Calculated properties

| Formula | Space group | Case | Theory | Remark | Computed E_g [eV] | observed |
|---|---|---|---|---|---|---|
| orthorhombic CdZn2SeTe2 | Imm2 | - | HSE06 hybrid DFT | - | 1.9 | - |
| trigonal Hg2Zn4S3Se3 | P3m1 | uniaxial strain ∥ [0001]: +1% | HSE06 hybrid DFT | - | 1.5 | - |
| trigonal InAl5AsSb5 | P3m1 | at a pressure of 1.5 GPa | B1WC | - | 1.4 | - |
| trigonal Pb2SnSTe2 | P3m1 | at a pressure of 6 GPa | HSE06 hybrid DFT | - | 0.4 | - |
| fluorite-type barium fluoride | - | biaxial ε_∥ = -0.8%, (110) plane | DFT-LDA | - | 6.5 | unstrained BaF2 (fluorite, Fm-3m): band gap = 10.59 eV (low temperature) |
| tetragonal Sr4Ir4AlGaSi2 | I4mm | - | HSE06 hybrid DFT | - | 0.0 | - |
| tetragonal TiMo5Sb2 | P-4m2 | keeping the TiV5Sb2 lattice | SG4 | - | 0.0 | - |
| monoclinic Lu2C3N6 | C2/m | - | DD-RSH-CAM+SOC | - | 4.5 | - |
| In3AlSb3As | Pmm2 | - | rev-vdW-DF2 | - | 0.0 | - |
| hexagonal ordered Ge0.25Si0.75 | P-6m2 | - | r2SCAN meta-GGA | - | 0.6 | - |
| monoclinic ordered InSb0.25P0.75 | Cm | - | HSE12s | - | 0.5 | - |
| tetragonal SrSnSSe | P4/mmm | keeping the SrPbSSe lattice | MS2 | - | 0.2 | - |
| chalcopyrite silver aluminium selenide | - | at a pressure of 0.5 GPa | r2SCAN meta-GGA | - | 1.8 | AgAlSe2 (I-42d) at ambient pressure: band gap = 2.7 eV (powder, diffuse reflectance) |
| orthorhombic NbWAu8 | Cmmm | - | GGA-PBEsol | - | 0.0 | - |
| cubic Mo6RuNi | Pm-3 | - | HSE06 hybrid DFT | - | 0.0 | - |
| In3Sc2Au2Zn | P-4m2 | - | HSE06 hybrid DFT | - | 0.0 | - |
| wurtzite boron arsenide | P63mc | - | HISS | - | 2.1 | BAs (zincblende, F-43m): band gap = 1.82 eV |
| orthorhombic indium tantalate | Cmmm | biaxial ε_∥ = +3%, (001) plane | GGA-PBEsol | - | 2.3 | - |
| Cd4HgSe5 | R3m | at 8 GPa | vdW-DF3-opt1 | doubtful: the gap is so narrow that the bands may be crossed or inverted | 0.1 | - |
| Cd2GeSe4 | I-42m | +2.4% biaxial strain in the (001) plane, other dimensions held | CAM-B3LYP+SOC | - | 4.5 | - |
| tetragonal LaScP2 | P4/mmm | - | HSE12s | - | 0.0 | - |
| orthorhombic Cu2InGaSe2S2 | Fmm2 | uniaxial [010] strain of -2.25%, laterally clamped | HSE06 hybrid DFT | - | 1.2 | Cu2InGaSe2S2 (alloy, I-42d): band gap = 1.56 eV (nanostructure, 295 K, optical absorption) |
| tetragonal AlBAs2 | P-4m2 | biaxial ε_∥ = +0.5%, (001) plane | RS-DDH | - | 1.2 | - |
| hexagonal calcium iodide | P-62m | - | r2SCAN meta-GGA | - | 3.3 | CaI2 (P-3m1): band gap = 6.0 eV |